Computed values

Q: What does r²SCAN give for BaZn2N2 (space group P-3m1)?
A: The G is 71 GPa and the modulus of elasticity in tension is 175 GPa.

Q: What does HSE06 give for Mg(NH2)2 (space group Ibam)?
A: The calculated minimum direct energy gap is 4.14 eV.

Q: What does r2SCAN+rVV10 give for Sr2PbO3 (space group C2)?
A: The density is 6.86 g/cm3, the formation energy with respect to competing phases is 20 meV atom⁻¹ and the energy of cohesion is 5.02 eV per atom.

Task: estimate the HSE06 result for KNa2Cu3P2 (space group R-3m).
Answer: calculated E_gap 1.28 eV

Task: estimate the r²SCAN result for lithium scandium tetrafluoride (space group I41/a).
Answer: E_form -3.90 eV per atom

Q: What does GGA-PBEsol give for CsPbF3 (space group Ima2)?
A: The E_form is -2.49 eV per atom.

Task: estimate the r²SCAN result for Na2CuP (space group Cmcm).
Answer: atomic volume 19.5 Å³/atom
When it is measured, the volume is 20.05 Å³/atom (diffraction).

Task: estimate the HSE06 result for Li3Be2I7 (space group C2/m).
Answer: calculated E_gap 4.63 eV

Q: What does r²SCAN give for M'-yttrium orthotantalate (space group P2/c)?
A: The net magnetic moment μ is 0.00 μ_B/atom.

Task: estimate the r²SCAN result for MgHg(SCN)4 (space group P-1).
Answer: net magnetic moment μ 0.00 μ_B/atom

Q: What does r2SCAN+rVV10 give for silver indium disulfide (space group R-3m)?
A: The atomic volume is 19.6 Å³/atom.
In the lab, AgInS2 (R-3m) shows a volume of 19.76 Å³/atom (diffraction).

Task: estimate the GGA-PBEsol result for ZrMoTc2 (space group Fm-3m) (wavelength: 633, thickness: 10).
Answer: average C_abs/V of a small sphere in water (λ = 700–1350 nm) 2.1 μm² per μm³ and mean imaginary relative permittivity ε″ due to interband transitions in the 800–2500 nm range 62.1

Task: estimate the r2SCAN+rVV10 result for In2ZrBr6 (space group R-3).
Answer: atomic volume 31.8 Å³/atom

Q: What does r2SCAN+rVV10 give for silver antimony disulfide (space group Fd-3m)?
A: The effective mass of electrons is 0.24 m_0.

Q: What does r2SCAN+rVV10 give for 2H-carborundum?
A: The atomic volume is 10.3 Å³/atom.
Experiment gives it a volume of 10.34 Å³/atom (diffraction).

Task: estimate the r²SCAN result for NiPdTe (space group Pnma).
Answer: net magnetic moment μ 0.00 μ_B/atom

Q: What does r²SCAN give for thorium monotelluride (space group Fm-3m)?
A: The E_form is -1.17 eV per atom.

Task: estimate the r²SCAN result for YRh2 (space group Fd-3m).
Answer: hyperbolic bandwidth 0.00 eV, chroma in the L*a*b* color space 5, perceptual lightness L* 83, a* (+ red, − green) 5, b* value 0.00 and lowest plasma energy ħω_p over all polarisations 3.70 eV

Q: What does HSE06+D3 give for indium monochloride (space group Cmcm)?
A: The net magnetic moment μ is 0.00 μ_B/atom.

Task: estimate the an independent-particle absorption spectrum (r2SCAN, shifted to HSE06's gap) result for silicon(II) bromide (space group Pnma) (gap: HSE06, wavelength: 282, thickness: 500).
Answer: calculated absorption onset relative to the band gap 0.00 eV, difference in optical absorption threshold between polarizations 1.75 eV, absorption coefficient at 282 nm 6.14 per μm and theoretical maximum solar cell efficiency for a film 500 nm thick 9.2 %

Task: estimate the r²SCAN result for LiVPO4 (space group P4122).
Answer: largest atomic magnetic moment 2.10 μ_B, magnetization 0.00 T and energy of the lowest non-ferromagnetic order relative to the ferromagnetic state -258 meV per magnetic atom

Q: What does r²SCAN give for Mg2PdPt (space group P4/mmm)?
A: The net magnetic moment μ is 0.00 μ_B/atom.

Q: What does derived from perturbation theory for the dielectric response (r2SCAN) give for SnBi2Po2Te2 (space group R-3m)?
A: The greatest of the three principal refractive indices is 6.72 and the mean Born effective charge Z* of bismuth is 7.57 e.

Q: What does r²SCAN give for CuGaSi2As4 (space group Pc)?
A: The calculated E_gap is 0.77 eV.